BiBrCl2 (space group Immm); r2SCAN+D4 (remark: or more); largest principal value of the conduction-band effective mass tensor 50 m_e
PaBaP2 (space group R-3m); DFT (r2SCAN); transport spin polarisation Pt (negative for minority spin) 0.0 %; minimum plasma energy ħω_p over all directions 1.58 eV; largest plasma energy ħω_p along any direction 1.74 eV; ρ × λ 41.0 10⁻¹⁶ Ω m²; product of bulk resistivity and mean free path along the most favourable axis 37.5 10⁻¹⁶ Ω m²; ρ × λ (worst-case axis) 50.5 10⁻¹⁶ Ω m²
phosphorus triiodide (space group P6_3cm); rev-vdW-DF2; volume per atom 38 Å^3/atom
Li2BeSi (space group P63/mmc); DFT (r2SCAN); electron-phonon resistivity at 300 K 26 μΩ·cm
P2TeO7 (space group P-1); hybrid DFT (HSE06); computed smallest direct band-gap energy Eg,dir 5.58 eV
ordered SrMg0.5Zn1.5 (space group P-6m2); r2SCAN, for the best-conducting or the mean polarisation; energy of the lowest-lying plasmon mode for the most conducting or the mean polarization 10.49 eV
Hf2Ti2Cu3 (space group P6/mmm); DFT (r2SCAN); largest local moment 0.46 Bohr magnetons; saturation magnetic polarisation Js 0.00 T; magnitude of the spin polarisation P at the Fermi energy 0.0 %; E(lowest non-FM order) − E(FM) -23 meV per magnetic atom
cubic sodium thioantimonate; hybrid DFT (HSE06); computed electronic band gap 3.1 eV
AgPd2Mg (space group Fm-3m); DFT (r2SCAN); energy above the lowest-energy combination of other phases 9 meV atom⁻¹; DOS at the Fermi level 0.17 per eV per atom
tantalum carbide (space group R-3m); DFT (PBEsol); electron-phonon resistivity at 300 K 42 μΩ·cm; vs experimental value: TaC (NaCl type, Fm-3m): resistivity 30 μΩ cm
Ti2NaN3 (space group P-3m1); DFT (PBEsol) (remark: without LO-TO splitting); highest optical phonon frequency at Γ 677 1/cm
Fe2LuB2 (space group I4/mmm), non-spin-polarized; DFT (r2SCAN); formation enthalpy -0.3 eV/atom
Al3BS6 (space group P1); hybrid DFT (HSE06); computed smallest direct band-gap energy Eg,dir 4.05 eV; D_calc 2.43 g cm⁻³
Sb16O23 (space group P-42_1m); DFT (r2SCAN); formation enthalpy -1.4 eV/atom
AgRbF6 (space group R-3); DFT (r2SCAN); total magnetic moment per atom 0.0 μB per atom
RbVMoO6 (space group Cc); DFT (r2SCAN); ion-clamped dielectric constant 4.60; minimum optical vibrational frequency 51 1/cm; highest phonon frequency at Γ with the non-analytical term correction 969 1/cm; maximum principal refractive index n_max 2.23; largest principal Born effective charge of Mo 10.02 e
demicheleite-(Cl) (bismuth sulfochloride) (space group Pnma); an optimally tuned hybrid with spin-orbit coupling; computed electronic band gap 2.1 eV; vs experimental value: band gap 1.9 eV (powder)
antiperovskite La3AlN (space group Pm-3m); DFT (r2SCAN); phonon-limited resistivity at 300 K along the most conductive direction (r2SCAN) 40.89 μΩ·cm; resistivity anisotropy ρ_max/ρ_min (r2SCAN) 1; ρph(77 K) from Ziman's formula with r2SCAN 7.16 μΩ·cm; phonon-limited (1/ρ)(dρ/dT) at T = 300 K from r2SCAN 0.36 % per K; τ_Drude (300 K, r2SCAN) 11.2 fs; intraband plasma energy at the r2SCAN level 3.27 eV
CsAlC2O6 (space group R-3); hybrid DFT (HSE06); computed smallest direct band-gap energy Eg,dir 6.58 eV; D_calc 3.52 g cm⁻³
CuNaTe (space group P4/nmm); hybrid DFT (HSE06); total magnetic moment per atom 0.0 μB per atom
BaH2 (space group P63/mmc); HSE06+D3, of the electrons alone, at long wavelengths; RI 2.026; birefringence magnitude 0.177
Mn3PtH (space group P-4m2); DFT (r2SCAN); volume per atom 12 Å^3/atom
Cd5Se4I2 (space group P-4m2), start: r²SCAN; GW (G₀W₀@r2SCAN); computed electronic band gap 2.3 eV
SeO2 (space group P212121); DFT (r2SCAN); total magnetic moment per atom 0.0 μB per atom